{"formula": "Sc4InN5", "sg": "C2/m", "case": "(100) surface, 4.6 Å film", "xc": "r2SCAN+D3(BJ)", "surface energy γ [J/m²]": 3.85}
{"formula": "monoclinic ordered In₀.₅Ga₀.₅N", "sg": "Cm", "xc": "DFT-LDA", "calculated E_gap [eV]": 0.36, "experiment": "In0.5Ga0.5N (alloy, wurtzite, P63mc): band gap 1.75 eV (film, 295 K, optical absorption)"}
{"formula": "tetragonal ordered InP₀.₅As₀.₅", "sg": "I4̄2d", "case": "(110) surface plane, 4.2 Å film", "xc": "HSE06@PBE", "calculated smallest valence-to-conduction band gap at the same k-point [eV]": 2.331}
{"formula": "rhombohedral InGaSSe", "sg": "R3m", "xc": "rev-vdW-DF2", "electron effective mass m* [mₑ]": 0.11}